Simulation summary

| formula | space group | case | method | result | experiment |
|---|---|---|---|---|---|
| Bi₃Sb | Cm, monoclinic | uniaxial strain ∥ [100]: +1.5% | optB88-vdW | volume 37.4 Å³/atom | - |
| Cu₂InGaO₄ | C2/m, monoclinic | under 7.5 GPa | r2SCAN | lattice constant a 11.54 Å; lattice constant b 3.059 Å; lattice constant c 5.364 Å; density 6.657 g/cm³; mean distance to the nearest neighbour 1.875 Å; shortest distance from In to its first shell of neighbours 2.124 Å | - |
| h-BN | - | ε_biax = -1% in the (0001) plane | optB88-vdW | electron effective mass 0.52 m_e | - |
| GaInY2N4 | P2/m | - | MACE-MPA-0 (machine-learned potential) | lowest optical phonon at the zone centre (negative if imaginary) -42.93 cm⁻¹ | - |
| Na₂ClF | P4/mmm, tetragonal | - | PBE0@PBE | calculated band gap 7.77 eV | - |
| AlSb | Pmmn, orthorhombic | (100) plane strained biaxially by +1.6%, remaining dimensions unchanged | PBE | mean distance to the nearest neighbour 2.904 Å; shortest distance from Al to its first shell of neighbours 2.904 Å; longest distance from Al to its first shell of neighbours 2.932 Å | - |
| ZrMo₂N₃ | Immm, orthorhombic | - | PET-OMat-S (machine-learned potential) | formation energy -0.73 eV/atom | - |
| KVS₂ | R3m, rhombohedral | - | vdW-DF2 | density of states within about 0.2 eV of the Fermi level 1.038 states/eV per atom; mean Fermi velocity 0.793 10⁵ m/s; spin polarisation near the Fermi level 100 %; largest spin moment on one atom 2.024 μB | - |
| CdSnSeTe | P3m1, trigonal | lattice parameters set to CdZnSeTe values | PBE | density of states within about 0.2 eV of the Fermi level 0.166 states/eV per atom; mean Fermi velocity 4.601 10⁵ m/s | - |
| BiRuAl₂O₆ | R3, rhombohedral | - | SevenNet-l3i5 (machine-learned potential) | lowest optical phonon at the zone centre (negative if imaginary) 121.6 cm⁻¹ | - |
| PtPdAu₆ | P4/mmm, tetragonal | ε_biax = +2.4% in the (001) plane | PBE | lattice constant a 4.212 Å; lattice constant c 7.823 Å; density 17.75 g/cm³; mean distance to the nearest neighbour 2.873 Å; shortest distance from Pt to its first shell of neighbours 2.876 Å; longest distance from Pt to its first shell of neighbours 2.978 Å | - |
| FeCo₂NiB₂ | Fmm2, orthorhombic | - | PBEsol | magnetic moment 0.65 μB/atom | - |
| In₃GaTe₂Se₂ | P3m1, trigonal | - | PBE+D3(BJ) | volume 30.8 Å³/atom | - |
| ZrTi2N3 | C2/m | Immm order | PBEsol | density of states within about 0.4 eV of the Fermi level 0.416 states/eV per atom | - |
| NbWTe₄ | P-6m2, hexagonal | - | rev-vdW-DF2 | density of states within about 0.2 eV of the Fermi level 0.584 states/eV per atom | - |
| MoPt2Si3 | Pmc21 | - | r2SCAN+rVV10 | volume 14.6 Å³/atom | volume 14.57 Å³/atom (293 K, diffraction) |